DFT results

As measured, Mg2Zn11 (Pm-3) has a formation enthalpy of -116.5 kJ/mol (298 K, acid solution calorimetry). With r²SCAN+rVV10, we obtain for Mg2Zn11 (Pm-3) an E_form of -0.08 eV per atom.

With r²SCAN+rVV10, we obtain for the (11-20) 3R-NbS2 surface (No. 160) an E_surf of 1.41 J m-2.

Calculations on LiNbO3-type LiTaO3 with G0W0 from r²SCAN (with r²SCAN's spin-orbit coupling added) yield a calculated G0W0+SOC direct band gap of 5.80 eV and a calculated offset of the smallest direct gap above the band gap in G0W0 with SOC of 0.03 eV.

Calculations on the (100) surface of K2GeTe4 (P21/c) with r²SCAN+rVV10 yield an E_surf of 0.15 J m-2.